Simulation summary

* Zn3Bi2S2Cl8 in C2/m, -1.5% biaxial strain in the (001) plane: PBE+D3(BJ) lattice constant a 12.20 Å, cell parameter along the b axis 7.106 Å, cell parameter along the c axis 9.029 Å, volumetric mass density 4.578 g/cm³, mean NN distance 2.541 Å, minimum first-shell distance around Bi 2.667 Å
* Ge2Si3 in C2/m, biaxially strained by -1% in the (001) plane: r2SCAN meta-GGA lattice constant a 12.82 Å, cell parameter along the b axis 3.872 Å, cell parameter along the c axis 9.566 Å, volumetric mass density 3.669 g/cm³, mean NN distance 2.362 Å, minimum first-shell distance around Si 2.338 Å
* HfTiN in Pmn21: DFT (PBEsol) lattice constant a 3.119 Å, cell parameter along the b axis 5.140 Å, cell parameter along the c axis 5.072 Å, volumetric mass density 9.818 g/cm³, mean NN distance 2.123 Å
* zirconium oxide in Pca21, biaxially strained by -1.2% in the (100) plane: DFT (PBE) lattice constant a 5.368 Å, cell parameter along the b axis 5.037 Å, cell parameter along the c axis 5.067 Å, volumetric mass density 5.974 g/cm³, mean NN distance 2.065 Å, minimum first-shell distance around Zr 2.034 Å [measured: ZrO2 (Pca21): a = 5.26, b = 5.068, c = 5.077 Å (diffraction, on the paper's own axes); unstrained ZrO2 (monoclinic, P21/c): density 5.89 g/cm³ (298 K)]
* cinnabar-type mercury oxide: r²SCAN+D3(BJ) lattice constant a 3.584 Å, cell parameter along the c axis 8.746 Å, volumetric mass density 11.09 g/cm³, mean NN distance 2.063 Å [measured: a = 3.577, c = 8.681 Å (diffraction), density 11.14 g/cm³ (trigonal)]
* Ga3AsP2O12 in C2, biaxially strained by +1.6% in the (001) plane: r2SCAN meta-GGA lattice constant a 8.774 Å, cell parameter along the b axis 4.971 Å, cell parameter along the c axis 11.12 Å, volumetric mass density 3.682 g/cm³, mean NN distance 1.625 Å, minimum first-shell distance around O 1.528 Å
* anhydrous zinc sulfate in F-43m: DFT (PBE) lattice constant a 7.863 Å, volumetric mass density 2.205 g/cm³, mean NN distance 1.550 Å [measured: ZnSO4 (zinkosite, Pnma): density 3.883 g/cm³ (298 K)]
* Y4Sb2Te3 in P-43m, P = 4 GPa: r2SCAN meta-GGA lattice constant a 6.897 Å, volumetric mass density 4.969 g/cm³, mean NN distance 2.979 Å, maximum first-shell Sb–neighbour separation r_max 3.001 Å, volume change -11.35 %
* W2Ti2C3Si in P-3m1: r2SCAN meta-GGA lattice constant a 3.079 Å, cell parameter along the c axis 22.42 Å, volumetric mass density 9.516 g/cm³, mean NN distance 2.195 Å, minimum first-shell distance around Si 2.575 Å, maximum first-shell Si–neighbour separation r_max 2.667 Å
* VCaF7 in P21/m: PBE+U lattice constant a 5.213 Å, cell parameter along the b axis 6.120 Å, cell parameter along the c axis 7.628 Å, β (conventional cell) 106.9 °
* Au4CeSi2 in Cmmm, biaxially strained by -3% in the (100) plane: DFT (PBE) lattice constant a 4.521 Å, cell parameter along the b axis 13.55 Å, cell parameter along the c axis 4.239 Å, volumetric mass density 12.59 g/cm³, mean NN distance 2.539 Å, minimum first-shell distance around Si 2.305 Å
* SnSi3 in P-4m2: DFT (PBE) lattice constant a 4.061 Å, cell parameter along the c axis 5.790 Å, volumetric mass density 3.530 g/cm³, mean NN distance 2.454 Å, minimum first-shell distance around Sn 2.581 Å, maximum first-shell Sn–neighbour separation r_max 2.581 Å